Simulation summary

* Na2Mg(SO3)2·2H2O (P-1): r2SCAN+rVV10 bulk modulus B 34 GPa
* TaCoSr2O6 (Fm-3m): r2SCAN+U theoretical density 7.23 g/cm3
* Bi6Al2Ca5 (Pbam): r2SCAN+rVV10 modulus of rigidity 23 GPa, tensile modulus 58 GPa
* InBe2Hf2 (P4/mbm): r²SCAN bulk modulus B 124 GPa
* La2FeAlO6 (R-3), interstitial O: r2SCAN+U O–host binding energy for a single guest atom -1.63 eV, relaxation volume of one O interstitial 12.2 Å³, net cell magnetic moment change ΔM for one added O atom 0.00 Bohr magnetons, magnitude of the volume change on inserting one O atom 12.18 Å³
* GaMg2AgS4 (102) surface (I-42m): r²SCAN r2SCAN molecular adsorption energy of H2 -0.16 eV
* TiNb12Sn3 (Pmmm): r²SCAN bulk modulus B 169 GPa
* AlNb3C2 (P6_3/mmc): PBEsol volume per atom 13.2 Å³ per atom
* Ga2Cs2Sb2O7 (P-3m1), start: HSE06: GW (G₀W₀@HSE06) computed bandgap 6.16 eV
* Cu3IrMg2 (R-3m): r²SCAN net magnetic moment μ 0.00 μB per atom
* Ti3Ba4O10 (010) surface (Fmm2): r²SCAN ionization potential 3.29 eV
* WCrBa2O6 (I4/mmm): r2SCAN+U theoretical density 7.77 g/cm3, E_compound − E_competing phases 34 meV atom⁻¹
* ThCr2Si2-type Co2BaAs2 (I4/mmm): r2SCAN+rVV10 volume per atom 19.4 Å³ per atom
* In16CdGe7Te32 (I-4): HSEsol formation energy per atom -0.24 eV atom⁻¹
* CuRhLi2 (Pmmm): r2SCAN+rVV10 ħω_p,a 5.96 eV, Drude plasma frequency for E ∥ b 2.85 eV, ωp,c 7.06 eV, ωp (maximum over directions) 7.06 eV
* Ba2SiS4 (P21/m): r2SCAN+rVV10 hole polaron level depth (ε_pol − E_VBM) 1.08 eV, hole self-trapping energy 0.406 eV
* Fe4Hf4Ge7 (100) surface (I4/mmm): r²SCAN (remark: on the Ge side of (100), with the saddle 0.92 eV below the gas) r2SCAN activation energy for H2O dissociation from the gas phase 0.00 eV
* MgPtSi (Pnma), (101) surface: r²SCAN surface energy per unit area 1.17 J/m2
* Ga7Li3 (R-3m): r2SCAN+rVV10 modulus of rigidity 13 GPa, tensile modulus 37 GPa
* RuSn7Fe8La8Ca8O48 (P1): r2SCAN+U (remark: the magnetic order is undecided) highest magnetic moment on any atom 4.02 Bohr magnetons, magnetic polarization J 0.02 T, magnetic energy difference ΔE = E_other − EFM (lowest-energy other order) -20 meV per magnetic atom
* K2SrSe2O8 (R-3m): HSE06 computed bandgap 6.09 eV
* Cu3Pd2Pr (011) surface (Imm2): r²SCAN surface energy per unit area 1.34 J/m2
* tetradymite-type Sb2Te2Se (R-3m): rev-vdW-DF2 net magnetic moment μ 0.00 μB per atom
* Ba3P14 (P2_1/c): r2SCAN+rVV10 bulk modulus B 26 GPa
* α-niobium dioxide, start: r²SCAN: G₀W₀@r2SCAN G0W0-corrected r2SCAN minimum direct band gap 1.39 eV, r2SCAN-based G0W0 direct–fundamental gap difference 0.14 eV
* Zr3Ir (I-42m): r²SCAN bulk modulus B 127 GPa
* double perovskite IrMgCa2O6: r²SCAN theoretical density 5.69 g/cm3, E_compound − E_competing phases -43 meV atom⁻¹, crystal binding energy relative to isolated atoms 5.32 eV atom⁻¹
* BeZn3Se4 (P-43m): HSE06 computed Eg (direct) 3.05 eV
* Sc12Co6Te (Im-3): r²SCAN volume per atom 19.2 Å³ per atom
* brownmillerite Sr2In2O5 (Ima2): r²SCAN volume per atom 15.6 Å³ per atom; vs observed: volume 15.46 Å³/atom (diffraction)
* GaTmBa2Se5 (Cmc2_1), Cu(i) defect: r2SCAN+rVV10 (remark: 4f moments left out) Cu–host binding energy for a single guest atom -1.19 eV, relaxation volume of one Cu interstitial 7.9 Å³, net cell magnetic moment change ΔM for one added Cu atom 0.00 Bohr magnetons
* Ag16Hg7RhGe8O32 (P1): r²SCAN volume per atom 14.7 Å³ per atom